HSE06 run on CuSiPS (R3m) (remark: doubtful: it includes the strain energy of another functional's geometry) finished: ΔHf = -0.42 eV/atom
MACE-MPA-0 (machine-learned potential) run on Mo5Si4Ti (P4/mmm) finished: ΔHf = -0.17 eV/atom
PBEsol run on AsC2SbZr4 (P-6m2) finished: atomic volume = 16.7 A^3/atom
rVV10 run on S2Sb6Se2Te5 (C2/m) finished: minimum optical phonon frequency ω_min at the Γ point (imaginary modes negative) = -27.83 1/cm
PBEsol run on Hf2Mg (C2/m) finished: cell length a = 5.479 Å, b lattice parameter = 3.164 Å, unit-cell edge length c = 7.819 Å, mass per unit volume = 9.610 g/cc, mean NN distance = 3.048 Å, mean Hf–neighbor distance (12 nearest neighbors) = 3.127 Å
r2SCAN run on BeBrCl2Cs (Cc), uniaxial strain ∥ [100]: +2.4%, transverse dimensions constant finished: elastic strain energy = 1.304 meV per atom, uniaxial stress (tension positive) = 0.531 GPa
vdW-DF3-opt2 run on Ta4Nb3Ti (P4/mmm) finished: ΔHf = 0.02 eV/atom
r2SCAN+rVV10 run on Cd4SSe3 (Pm) finished: ΔHf = -0.73 eV/atom
PBEsol run on AlGa4P5 (R3m) finished: transverse elastic wave velocity in the polycrystal = 3.683 km s⁻¹, θD from the mean sound velocity = 447.1 K
HSE06 run on C2HfTi (Pmmn), in the HfZrC2 lattice finished: electronic DOS in a window of about ±0.2 eV centered on the Fermi energy = 0.088 states/eV per atom
r2SCAN run on hexagonal CoGeMn (P63/mmc), (10-10) in-plane biaxial strain of +2.4% finished: electronic DOS in a window of about ±0.2 eV centered on the Fermi energy = 0.375 states/eV per atom, spin polarisation in the vicinity of the Fermi level = -0.06 %, highest spin moment of any atom = 3.710 μB, elastic strain energy = 10.48 meV per atom, mean in-plane normal stress in the tension-positive convention = 5.386 GPa [measured: CoGeMn (hexagonal Ni2In-type, P63/mmc): ordered moment = 2.4 μB (for Mn, NMR)]
rVV10 run on Ti2CN (I41/amd) finished: electronic DOS in a window of about ±0.2 eV centered on the Fermi energy = 0.336 states/eV per atom
PBEsol+D3 run on CsLiO2Zn (P3m1) finished: ΔHf = -1.51 eV/atom
r2SCAN run on SrLa2SnO6 (R-3) finished: ΔHf = -3.01 eV/atom
r2SCAN run on TaIn2 (P4/mmm) finished: atomic volume = 21.5 A^3/atom
PBEsol run on ZrNbGe2Sb2 (P4mm), -1% biaxial strain in the (001) plane (remark: without LO-TO splitting) finished: ω_max(Γ) = 246 1/cm